Computed values

Compound  Space group  Case  Functional  Bulk modulus B_0 [GPa]  experiment
Li₂CaPbO₄  I-42m, No. 121  -  MACE-MPA-0 (machine-learned potential)  63  -
ZrWC  P3m1  -  PET-OMat-S (machine-learned potential)  202  -
ordered In₀.₅Ga₀.₅N  R-3m, No. 166  +1% uniaxial strain along [0001]  GGA-PBEsol  196  -
brucite (MgH₂O₂)  -  +3.6% shear strain between [11-20] and [1-100]  PBE+D3(BJ)  56  MgH2O2 (brucite (CdI2-type, trigonal), P-3m1): bulk modulus = 39.6 GPa (300 K, synchrotron powder X-ray diffraction under pressure)